Cr₄MnS₈Zn (space group #216); r²SCAN; energy above competing phases 1 meV/atom
AgGaSe₄Sn (space group #82); perturbation theory (r2SCAN); electronic permittivity, as AMSET was given it 7.5
Bi₃SiTh₄ (space group #13); Meep, on r2SCAN+rVV10; wire-grid extinction ratio at 193 nm 15.1 dB; wire-grid transmittance at 193 nm 32 %
AuLi₂Sn (space group #216); r²SCAN; contrast of the reflectance between polarisations at 633 nm 0 points
Mn2AlC (space group P63/mmc); r2SCAN+DMFT at 600 K with a fixed double counting; resistivity's change with a tenth of the assumed scattering rate 7 %; paramagnet's electronic thermal conductivity at 600 K by DMFT 7.5 W/(m K)
GaIn₂P₃ (space group #119); r²SCAN; formation energy -0.40 eV/atom
RuC4O4 (space group Ibam); r2SCAN+rVV10; formation energy -0.69 eV/atom; vs expt.: Ru3(CO)12 (P21/c): formation enthalpy -1920 kJ/mol (298 K, high-temperature microcalorimetry)
Ba3SeO6 (space group R-3); HSE; birefringence at 193 nm on HSE06's bands 0.083; refractive index at 193 nm on HSE06's bands 2.33
KGdMo2O8 (space group P-1); r2SCAN+U (remark: without scattering by spins); lattice thermal conductivity along a at 300 K by the Boltzmann equation in r2SCAN+U 1.66 W/(m K); lattice thermal conductivity along b at 300 K by the Boltzmann equation in r2SCAN+U 1.68 W/(m K); lattice thermal conductivity along c at 300 K by the Boltzmann equation in r2SCAN+U 1.07 W/(m K); lattice thermal conductivity in its best direction at 300 K by the Boltzmann equation in r2SCAN+U 1.71 W/(m K); mean lattice thermal conductivity with one isotope of each element at 300 K by the Boltzmann equation in r2SCAN+U 1.43 W/(m K)
ilmenite-type MgO₃Ti; r2SCAN+rVV10; lattice thermal conductivity along a at 300 K by the Boltzmann equation in r2SCAN 13.37 W/(m K); lattice thermal conductivity along b at 300 K by the Boltzmann equation in r2SCAN 13.37 W/(m K); lattice thermal conductivity along c at 300 K by the Boltzmann equation in r2SCAN 12.35 W/(m K); free path beyond which half of the heat is carried at 300 K by the Boltzmann equation in r2SCAN 53.0 nm; mean lattice thermal conductivity with one isotope of each element at 300 K by the Boltzmann equation in r2SCAN 13.19 W/(m K); share of the heat-carrying phonons' scattering that is by four-phonon collisions at 300 K by the Boltzmann equation in r2SCAN 4.1 %; vs expt.: thermal conductivity 6.7 W/(m K) (ceramic, 298 K, 1.7% porosity)
I₇Sc₃Te (space group #156); r2SCAN+rVV10; volume 36.2 Å³/atom
Bi₄MgTe₇ (101̄4) (space group #164); r²SCAN; surface energy 0.31 J/m2